{"formula": "KI", "sg": "Fm3̄m, cubic", "case": "uniaxially strained by -1.5% along [110], zero transverse strain", "xc": "GGA-PBEsol", "static relative permittivity": 5.3, "measured": "unstrained KI (Fm-3m): static permittivity = 4.94 (at 1 MHz)"}
{"formula": "Cd3ZnS4", "sg": "P-43m", "xc": "LDA", "remark": "doubtful", "static relative permittivity": 9.6}
{"formula": "BaSr₃F₈", "sg": "Pm3̄m, cubic", "xc": "GGA-PBE", "static relative permittivity": 8.3}
{"formula": "antifluorite Na₂Se", "sg": "Fm3̄m, cubic", "case": "(110) plane strained biaxially by +1%", "xc": "GGA-PBEsol", "static relative permittivity": 7.3}
{"formula": "beta-AgI", "sg": "P6₃mc, hexagonal", "xc": "GGA-PBEsol", "remark": "doubtful", "static relative permittivity": 7.0, "measured": "static permittivity = 7 (β, wurtzite)"}
{"formula": "antifluorite Be₂C", "case": "[110] axis strained uniaxially by +1.5%", "xc": "GGA-PBEsol", "static relative permittivity": 14.8}
{"formula": "Ba₂OS", "sg": "R3̄m, rhombohedral", "case": "(0001) plane strained biaxially by +1%", "xc": "GGA-PBEsol", "static relative permittivity": 44.1}
{"formula": "YScInN₃", "sg": "P3m1, trigonal", "xc": "GGA-PBE", "static relative permittivity": 51.6}
{"formula": "GeZrO₄", "sg": "Cmmm, orthorhombic", "case": "[010] axis strained uniaxially by +2%", "xc": "GGA-PBEsol", "static relative permittivity": 28.2}
{"formula": "cubic ZnS", "case": "(001) plane strained biaxially by +2%, remaining dimensions unchanged", "xc": "LDA", "static relative permittivity": 9.2, "measured": "unstrained ZnS (cubic, F-43m): static permittivity = 8.4"}
{"formula": "GaAlN₂", "sg": "P3m1, trigonal", "case": "(0001) plane strained biaxially by -1%", "xc": "GGA-PBE", "static relative permittivity": 9.5}
{"formula": "SnGeSi2O8", "sg": "C2/m", "xc": "GGA-PBEsol", "static relative permittivity": 13.2}
{"formula": "Y₂ScInN₄", "sg": "Cm, monoclinic", "xc": "GGA-PBEsol", "remark": "doubtful", "static relative permittivity": 56.8}
{"formula": "Al2CS", "sg": "R3m", "case": "-1.2% biaxial strain in the (0001) plane", "xc": "GGA-PBE", "static relative permittivity": 11.1}
{"formula": "LiGaS₂", "sg": "P3̄m1, trigonal", "xc": "GGA-PBEsol", "static relative permittivity": 20.8}
{"formula": "β-ZrNCl", "case": "at a pressure of 4.5 GPa", "xc": "PBE+D3(BJ)", "static relative permittivity": 12.6}
{"formula": "HfSi₄C₅", "sg": "I4̄, tetragonal", "xc": "GGA-PBEsol", "static relative permittivity": 13.8}
{"formula": "WN2", "sg": "P-6m2", "case": "+2% uniaxial strain along [1-100], other dimensions held", "xc": "r²SCAN", "static relative permittivity": 13.5}
{"formula": "Hf₃ZrO₈", "sg": "P4̄2m, tetragonal", "case": "(001) plane strained biaxially by +1%", "xc": "GGA-PBEsol", "static relative permittivity": 109.4}
{"formula": "SnSiC₂", "sg": "P4̄m2, tetragonal", "xc": "GGA-PBE", "static relative permittivity": 12.5}
{"formula": "beta-Ge₃N₄", "case": "(0001) plane strained biaxially by +1.5%", "xc": "GGA-PBEsol", "static relative permittivity": 10.2, "measured": "Ge3N4 (amorphous): static permittivity = 8 (film, vapor deposited, average over growth temperatures)"}
{"formula": "CdZn₃SSe₃", "sg": "R3m, rhombohedral", "xc": "LDA", "remark": "doubtful", "static relative permittivity": 10.2}
{"formula": "rock-salt AgCl", "sg": "Fm-3m", "case": "+1.5% uniaxial strain along [001]", "xc": "r2SCAN+D4", "static relative permittivity": 10.7, "measured": "unstrained AgCl (Fm-3m): static permittivity = 11.2 (298 K, at 1 MHz)"}
{"formula": "chalcopyrite MgSiN₂", "sg": "I4̄2d, tetragonal", "xc": "GGA-PBEsol", "static relative permittivity": 9.0, "measured": "MgSiN2 (Pna21): static permittivity = 9.5 (powder)"}
{"formula": "ice VIII (H₂O)", "case": "(001) plane strained biaxially by -1%", "xc": "PBE+D3(BJ)", "static relative permittivity": 4.5, "measured": "unstrained H2O (ice Ih, P63/mmc): static permittivity = 94 (273 K)"}
{"formula": "rhombohedral KAsF₆", "case": "[112̄0] axis strained uniaxially by -3%", "xc": "GGA-PBE", "static relative permittivity": 6.6}
{"formula": "cubic Na₃SbSe₄", "case": "(001) plane strained biaxially by +1.2%", "xc": "GGA-PBE", "remark": "doubtful", "static relative permittivity": 17.8}
{"formula": "ZrO₂", "sg": "Pbcn, orthorhombic", "xc": "GGA-PBEsol", "static relative permittivity": 29.5, "measured": "ZrO2 (phase not stated): static permittivity = 25"}
{"formula": "Na₃TaSe₄", "sg": "I4̄3m, cubic", "xc": "GGA-PBE", "remark": "doubtful", "static relative permittivity": 15.1}
{"formula": "wurtzite GaN", "sg": "P6₃mc, hexagonal", "case": "(0001) plane strained biaxially by +0.5%", "xc": "GGA-PBEsol", "static relative permittivity": 10.6, "measured": "unstrained GaN (hexagonal, P63mc): static permittivity = 9 (298 K)"}
{"formula": "ThCN", "sg": "C2/m, monoclinic", "case": "(100) plane strained biaxially by +2%, remaining dimensions unchanged", "xc": "GGA-PBEsol", "static relative permittivity": 21.2}
{"formula": "GaAlP2", "sg": "P-4m2", "case": "-2.4% biaxial strain in the (100) plane", "xc": "GGA-PBEsol", "remark": "doubtful", "static relative permittivity": 11.4}